Computed values

rock-salt NaF (Fm-3m) by PBEsol => mean atomic volume 12.4 Å^3/atom; vs lab value: volume = 12.49 Å³/atom (341 K, diffraction)
trigonal titanium tungsten selenide TiWSe₂ (P-3m1, no. 164) by PET-OMat-S (machine-learned potential) => bulk elastic modulus 145 GPa
SiSn (Fm-3m) by PW91 => bulk elastic modulus 63 GPa
tetragonal barium aluminum zirconium oxide BaAl₂ZrO₆ (P4/mmm, no. 123) by PBE => hole effective mass m_h* harmonically averaged over directions 1.974 m0
rhombohedral K₂CdSe₂O₆ (R-3m, no. 166) by PBEsol => mean atomic volume 16.1 Å^3/atom; vs lab value: volume = 16.14 Å³/atom (298 K, diffraction)
rhombohedral TiMo intermetallic (R-3m, no. 166), external pressure of 3 GPa by r2SCAN => mean atomic volume 15.9 Å^3/atom
baddeleyite-type titania (P2₁/c, no. 14) by HSE06 => computed bandgap energy 3.76 eV; vs lab value: TiO2 (tetragonal): band gap = 3.1 eV
SnGe5N8 (I-4) by PBE => mean atomic volume 12.3 Å^3/atom
hexagonal tungsten aluminum carbide W₂AlC (P6₃/mmc, no. 194) by PBEsol => computed bandgap energy 0.00 eV
cubic Cd₃In intermetallic (Pm-3m, no. 221) by SevenNet-0 (machine-learned potential) => min. optical phonon freq. at Γ (imag. as negative) 13.07 cm-1
GeSi2N4 (R3m), -1.5% uniaxial strain along [0001] by PET-OMat-S (machine-learned potential) => energy relative to the unstrained structure 4.057 meV/atom, uniaxial stress (+ tensile, − compressive) -9.626 GPa
Pb3ZrTi2O9 (P4/mmm) by PBEsol => m_e* 0.71 m0
2H-SiC (P63mc) by PET-MAD-S 1.6 (machine-learned potential) => mean atomic volume 10.4 Å^3/atom; vs lab value: volume = 10.34 Å³/atom (diffraction)
ZrMoNi6 (Pmm2) by PBE => ΔE_f -0.27 eV/atom
bcc indium, uniaxially strained by +2% along [111], zero transverse strain by MS2 => near-Fermi-level density of states (DOS, window half-width ≈ 0.2 eV) 0.453 states/eV per atom, average Fermi velocity 15.57 10⁵ m/s, energy relative to the unstrained structure 1.800 meV/atom, uniaxial stress (+ tensile, − compressive) 1.037 GPa
tetragonal BiFeO₃ (BFO) (P4mm, no. 99) by PBE (remark: not the ground state; doubtful) => computed bandgap energy 0.19 eV
CoRuGeSi (P4mm) by rev-vdW-DF2 => mean atomic volume 13.0 Å^3/atom
orthorhombic scandium barium copper oxide ScBa₂Cu₃O₇ (Pmmm, no. 47) by revTPSS (remark: doubtful: it includes the strain energy of another functional's geometry) => ΔE_f -1.75 eV/atom
orthorhombic titanium tantalum germanide TiTaGe₂ (Pmm2, no. 25) by WC (remark: doubtful: it includes the strain energy of another functional's geometry) => ΔE_f -0.35 eV/atom
triclinic nickel metavanadate, uniaxial strain ∥ [001]: -2% by PBEsol => longest V bond length in the first coordination shell 1.977 Å, mean ε_trans 0.537 %
tetragonal Hf₂Ag intermetallic (I4/mmm, no. 139) by optB86b-vdW => mean atomic volume 20.2 Å^3/atom
6H-barium titanium oxide, uniaxial strain ∥ [0001]: -2% by rigid-ion Morse (force field) => mean atomic volume 13.2 Å^3/atom; vs lab value: unstrained BaTiO3 (P63/mmc): volume = 13.21 Å³/atom (296 K, diffraction)
rhombohedral PbSiO₃ (lead metasilicate) (R32, no. 155) by PBE (remark: without LO-TO splitting) => highest-frequency Γ mode without LO–TO splitting 763 cm-1
monoclinic CdSnO₃ (cadmium metastannate) (C2/m, no. 12), uniaxial strain ∥ [010]: +1.2% by MACE-MPA-0 (machine-learned potential) => energy relative to the unstrained structure 0.982 meV/atom, uniaxial stress (+ tensile, − compressive) 1.849 GPa